Simulation summary

AM05 run on TiMnAs (P-62m), spins 120° order finished: maximum local spin moment = 1.245 μ_B, energy difference ΔE with respect to the FM-initialised solution = -38.75 meV per Mn atom
BLYP run on MgTaCo6 (P4/mmm) finished: theoretical electronic band gap = 0.00 eV
SevenNet-l3i5 (machine-learned potential) run on Ir8Ni (I4/mmm) finished: formation energy from the elements = 0.00 eV/atom
rVV10 run on ScSiTe3 (P-31m) finished: C13 = 12.76 GPa, C33 = 33.50 GPa, C44 = 10.34 GPa, Poisson's ratio from the Hill-averaged bulk and shear moduli = 0.252
DFT-PBEsol run on Ni3Cu3Ga2 (Pmmm) finished: density of electronic states g(E) within roughly 0.2 eV on either side of the Fermi level = 0.348 states/eV per atom, G_VRH = 76.36 GPa, modulus of elasticity (Hill average) = 201.0 GPa, Poisson's ratio from the Hill-averaged bulk and shear moduli = 0.316, vL (polycrystal) = 5.550 km/s, transverse acoustic velocity vT in polycrystalline form = 2.880 km/s
DFT-HSE06 run on MoCl4 (Cmmm) finished: maximum local spin moment = 1.554 μ_B
AM05 run on CuAlW2O8 (P-3m1) finished: me* = 2.12 m_e
DFT-r2SCAN run on Zr3TaC2 (Pm) (remark: doubtful: the cells may differ in a second way, such as a distortion that only some of them made, so their differences needn't come from the stated change) finished: total energy with respect to the P-3m1-ordered phase = -0.070 meV atom⁻¹
DFT (LDA) run on Magnéli phase V9O17, under biaxial strain of +0.75% in the (001) plane (remark: doubtful: the cells may differ in a second way, such as a distortion that only some of them made, so their differences needn't come from the stated change) finished: density of electronic states g(E) within roughly 0.4 eV on either side of the Fermi level = 0.591 states/eV per atom, maximum local spin moment = 1.309 μ_B
WC run on D022 NbNi3, under biaxial strain of +1.5% in the (001) plane finished: density of electronic states g(E) within roughly 0.2 eV on either side of the Fermi level = 0.442 states/eV per atom, average band velocity magnitude at EF = 3.889 10⁵ m/s
DFT-r2SCAN run on YScAu2Ge2 (P3m1) (remark: doubtful: the average over energy may be far from the value at the Fermi level itself, and can even change the other way) finished: density of electronic states g(E) within roughly 0.2 eV on either side of the Fermi level = 0.335 states/eV per atom
DFT-HSE06 run on TiSn2S6 (P-31m) finished: theoretical electronic band gap = 0.99 eV
DFT-PBEsol run on Ni2Cu4Al (R3m), under biaxial strain of -2.4% in the (0001) plane finished: unit-cell edge length a = 2.499 Å, unit-cell parameter c = 43.01 Å, volumetric mass density = 8.535 g cm⁻³, mean nearest-neighbor separation = 2.474 Å, minimum first-shell distance around Al = 2.434 Å, first-shell Al bond distance (max.) = 2.571 Å
DFT-PBEsol run on Fe2Al3Ga (C2) finished: G_VRH = 88.63 GPa, modulus of elasticity (Hill average) = 224.1 GPa, Poisson's ratio from the Hill-averaged bulk and shear moduli = 0.264, vL (polycrystal) = 6.956 km/s, transverse acoustic velocity vT in polycrystalline form = 3.939 km/s
DFT-r2SCAN run on rhombohedral CoLa2MnO6 finished: magnetic moment = 0.60 Bohr magnetons per atom; vs measured: CoLa2MnO6 (P21/c): saturation moment per atom 0.568 μB (powder, 5 K, vibrating-sample magnetometry at 5 T)
MACE-MPA-0 (machine-learned potential) run on YUO4 (P4/mmm) finished: mean atomic volume = 12.9 Å^3/atom